DFT results

GGA-PBE predicts that spinel CdIn2O4 (biaxial ε_∥ = +2.4%, (001) plane) has a strain energy of 6.442 meV per atom and a mean in-plane stress σ_∥ (positive = tensile) of 3.055 GPa.
GGA-PBE gives an ultrathin sheet of ordered Sn0.5Ge0.5Sb2Te4 (-1% uniaxial strain along the shortest lattice vector) an EA of 4.19 eV.
rev-vdW-DF2 predicts that MnVN2Br2 (space group P-6m2) (+0.75% biaxial strain in the (0001) plane) has an electronic DOS in a window of about ±0.2 eV centered on the Fermi energy of 0.485 states/eV per atom, a degree of spin polarisation around E_F of 31.03 %, a maximum local spin moment of 4.207 Bohr magnetons, a strain energy of 1.222 meV per atom and a mean in-plane stress σ_∥ (positive = tensile) of 1.435 GPa.
r²SCAN predicts that CrAl2N3 (space group Pmmn) (remark: not the ground state) has a maximum local spin moment of 2.826 Bohr magnetons.
SevenNet-0 (machine-learned potential) gives Ga2AlAs3 (space group Imm2) (uniaxial [010] strain of +1.6%) a strain energy of 1.428 meV per atom and a tension-positive uniaxial stress of 1.210 GPa.
SevenNet-0+D3(BJ) (machine-learned potential) gives ordered AlP0.5As0.5 (space group R3m) a G_VRH of 32.55 GPa, a polycrystalline Young's modulus (Hill) of 86.85 GPa, an elastic stiffness constant C11 of 134.6 GPa, an elastic stiffness constant C12 of 64.07 GPa, an elastic stiffness constant C13 of 59.12 GPa and an elastic stiffness constant C33 of 152.5 GPa.
LDA gives ordered ZnS0.6Se0.4 (space group R3m) a cell volume per atom of 19.9 Å³/atom.
GGA-PBEsol gives Zr3Ag3Cd2 (space group Pmm2) an electronic DOS in a window of about ±0.2 eV centered on the Fermi energy of 0.655 states/eV per atom.
GGA-PBE gives WMoZn12 (space group R-3m) (-4.5% biaxial strain in the (0001) plane) a maximum local spin moment of 0.000 Bohr magnetons, a strain energy of 56.18 meV per atom and a mean in-plane stress σ_∥ (positive = tensile) of -13.00 GPa.
GGA-PBE gives InAlPBi (space group P3m1) a cell volume per atom of 29.2 Å³/atom.
MACE-MPA-0 (machine-learned potential) predicts that ordered LiTa0.5Nb0.5O3 (space group C2) (biaxial ε_∥ = -3%, (001) plane) has a strain energy of 16.83 meV per atom and a mean in-plane stress σ_∥ (positive = tensile) of -7.475 GPa.
GGA-PBE gives calcite-type FeCO3 (biaxial ε_∥ = -0.8%, (0001) plane) a cell volume per atom of 9.7 Å³/atom. Experimentally, unstrained FeCO3 (R-3c) has a volume of 9.75 Å³/atom (diffraction).
PET-OMAD-S (machine-learned potential) predicts that TaRu3 (space group Pm-3m) has a longitudinal sound speed in the polycrystalline material of 5.690 km/s, an aggregate shear-wave velocity V_S of 2.969 km/s and an elastic Debye temperature θ_D of 407.6 K.
rigid-ion Morse (force field) gives rock-salt SrO (space group Fm-3m) (at 5 gigapascals) (remark: without LO-TO splitting) a highest-frequency Γ mode without LO–TO splitting of 338 1/cm. Experimentally, SrO (Fm-3m) at ambient pressure has a highest zone-centre phonon of 224 cm⁻¹.
GGA-PBEsol gives SnGe (space group F222) (-3.6% biaxial strain in the (100) plane) an electronic DOS in a window of about ±0.2 eV centered on the Fermi energy of 0.406 states/eV per atom, a strain energy of 24.12 meV per atom and a mean in-plane stress σ_∥ (positive = tensile) of -4.851 GPa.
GGA-PBEsol predicts that antiperovskite Ca3SnO (space group Pm-3m) (+1.2% shear strain between [001] and [110]) has a mean NN distance of 2.581 Å, a smallest first-neighbour distance of tin of 3.360 Å and a longest Sn–X distance (X = first-shell neighbor) of 3.389 Å.